Simulation summary

compound  space group  system  theory  result  measured
cubic RhPtAgAl  #216  -  DFT-PBEsol  density of states within about 0.2 eV of the Fermi energy 0.645 states/eV per atom; average Fermi velocity 4.096 10⁵ m/s  -
tetragonal NbZn₂In  #123  in the NbZn₂Al lattice  DFT-PBEsol  nearest-neighbor distance averaged over all atoms 2.740 Å; mean In-site bond distance (CN = 12) 2.757 Å  -
CrSBr  Pmmn  -  v2-sregTM  net magnetization 1.00 μ_B/atom  saturation moment per atom 0.9167 μB (orthorhombic layered van der Waals, single crystal, in a saturating field, magnetization)
hexagonal Mo₃InO₉  #183  -  r2SCAN-L  density of states within about 0.4 eV of the Fermi energy 0.225 states/eV per atom; electron spin polarization in an energy window around EF 57.16 %; maximum spin magnetic moment on a single atom 0.317 μ_B  -